Calculations on Al4As3In2PSb2 in C2 with DFT-PBEsol yield a heat of formation of -0.25 eV atom⁻¹.
With DFT (LDA), we obtain for GaGeSrZn2 in I4mm a heat of formation of -0.44 eV atom⁻¹.
With DFT-PBEsol, we obtain for Cu3Hf3InMg3Zn2 in Imm2 a volumetric mass density of 8.605 g/cc, an average nearest-neighbor distance of 2.752 Å, a lattice parameter along the a axis of 4.545 Å, a cell parameter along the b axis of 13.65 Å, a c lattice constant of 6.500 Å and a mean bond length at the Zn site for 8-fold coordination of 2.762 Å.
Calculations on BiS4Tl3 in I4/mmm with DFT (LDA) yield an elastic constant C33 of 81.65 GPa, an elastic constant C44 of 13.27 GPa, a ν_VRH of 0.359, a polycrystalline longitudinal elastic wave velocity v_l of 3.196 km s⁻¹, a polycrystalline transverse sound velocity of 1.499 km s⁻¹ and a Debye temperature (elastic) of 174.2 K.
Calculations on Na2LiAgAu2C6 in C2 with r2SCAN+D4 (remark: doubtful: it includes the strain energy of another functional's geometry) yield a ΔE_mix vs. R32 Na2LiAg3C6 and R32 Na2LiAu3C6 of -1.925 meV/atom.
With r2SCAN+D3(BJ), we obtain for AsMgPSi in I212121 an electron effective mass of 0.34 m_0.
Calculations on CuS3ScSn in Ama2 with DFT-PBEsol yield a volumetric mass density of 4.761 g/cc, an average nearest-neighbor distance of 2.407 Å, a lattice parameter along the a axis of 9.560 Å, a cell parameter along the b axis of 12.61 Å, a c lattice constant of 3.743 Å and an average distance from the Sc site to its 6 nearest neighbors of 2.590 Å.
Calculations on CuHfIn in P63/mmc with DFT-PBEsol yield a compression modulus of 122 GPa.
Calculations on TlNbO4 in P2/c with DFT-HSE06 yield a volumetric mass density of 7.875 g/cc, an average nearest-neighbor distance of 1.954 Å, a lattice parameter along the a axis of 4.968 Å, a cell parameter along the b axis of 5.901 Å, a c lattice constant of 5.199 Å and a β angle of the conventional unit cell of 91.86 deg.
Calculations on BaMgMoO6Sr in F-43m with DFT-PBEsol yield a static k value of 32.4.
With DFT-HSE06, we obtain for CuMgRhZn in Pmmm a softest optical mode frequency at q = 0 (negative if unstable) of 143.3 1/cm.
With AM05, we obtain for Cu2Se5Y2Zn in Cm a calculated VBM–CBM gap of 1.29 eV.
Calculations on RhSbSe in P213 with SevenNet-l3i5+D3(BJ) (machine-learned potential) yield a heat of formation of -0.61 eV atom⁻¹.
With DFT (LDA), we obtain for CaGe in Cmcm (remark: without LO-TO splitting) a maximum zone-center phonon frequency (no LO-TO splitting) of 226 1/cm.
With DFT-r2SCAN, we obtain for AlIn2Mg in I-4m2 (+1.5% (001) biaxial strain) a lattice parameter along the a axis of 4.433 Å, a c lattice constant of 9.098 Å, a volumetric mass density of 5.219 g/cc, an average nearest-neighbor distance of 3.134 Å, a minimum distance from Mg to its nearest neighbors of 3.134 Å and a longest Mg–X distance (X = first-shell neighbor) of 3.176 Å.
With PET-OMat-S (machine-learned potential), we obtain for Cd4HgS3Te2 in R3m (+6.75% shear strain between [11-20] and [1-100]) a softest optical mode frequency at q = 0 (negative if unstable) of 19.41 1/cm.
With DD-RSH-CAM, we obtain for Al4AsSb3 in I-42m a calculated smallest valence-to-conduction band gap at the same k-point of 1.660 eV.
Calculations on K2SiAs2 in Ibam with PBEsol+D3(BJ) yield a mean atomic volume of 27.3 Å^3/atom.
Calculations on AgLaSb in P-6m2 with DFT-HSE06 (remark: without LO-TO splitting) yield a maximum zone-center phonon frequency (no LO-TO splitting) of 185 1/cm.
Calculations on BGa3P4 in R3m (ε_[0001] = +2%, uniaxial) with DFT-r2SCAN yield a strain-induced change in total energy of 4.714 meV/atom and a stress along the uniaxial loading direction (positive for tension) of 4.154 GPa.
With DFT-PBEsol, we obtain for C4HfSi3 in P-4m2 an electron effective mass of 0.38 m_0.
With GFN1-xTB (tight binding), we obtain for CSi3 in P-4m2 (+1.6% (001) biaxial strain) a mean atomic volume of 16.3 Å^3/atom.
With PET-OMAD-S+D3(BJ) (machine-learned potential), we obtain for Al2GaInSb4 in P-4m2 (at p = 2 GPa) a softest optical mode frequency at q = 0 (negative if unstable) of 34.11 1/cm, a Tr(κ_L)/3 at 300 K of 8.367 W/(m·K), a κ_L (⊥ c, 300 K) of 9.530 W/(m·K), a lattice contribution to the c-axis thermal conductivity at 300 K of 6.042 W/(m·K) and an average lattice thermal conductivity of the isotopically pure crystal at 300 K of 8.434 W/(m·K).
With DFT-PBEsol, we obtain for Li3Pd4Sc in Im-3m a calculated VBM–CBM gap of 0.00 eV.
Calculations on NbO4Sc in P2/c (fixed AlNbO4 cell) with DFT-PBEsol (remark: without LO-TO splitting) yield a maximum zone-center phonon frequency (no LO-TO splitting) of 883 1/cm.
Calculations on Ga2Se2Te in C2/m with DFT-r2SCAN yield a mean atomic volume of 25.0 Å^3/atom. Measurements on Ga2Se2Te (I41md) find a volume of 28.26 Å³/atom (diffraction).
With DFT-PBEsol, we obtain for Al2Bi2GaP in P3m1 (fixed GaAl2PSb2 cell) a DOS within ~0.2 eV of E_F of 0.090 states/eV per atom.
Calculations on AuCa2Cu in Amm2 with PET-MAD-S 1.6 (machine-learned potential) yield a softest optical mode frequency at q = 0 (negative if unstable) of 90.97 1/cm.
Calculations on I2Se2Zr in C2/m with DSH yield a calculated smallest valence-to-conduction band gap at the same k-point of 2.535 eV.
Calculations on wurtzite GaP in P63mc (+0.75% (10-10) biaxial strain) with M06-SX yield a calculated VBM–CBM gap of 2.15 eV. When GaP (P63mc) is measured, the band gap is 2.19 eV (nanostructure, film, 10 K, photoluminescence excitation).
Calculations on Sr4Pd4SbAs3 in Imm2 with r2SCAN+rVV10 (remark: doubtful) yield a DOS within ~0.4 eV of E_F of 0.571 states/eV per atom.
Calculations on AgInSn2 in P4/mmm with HISS yield a compression modulus of 50 GPa.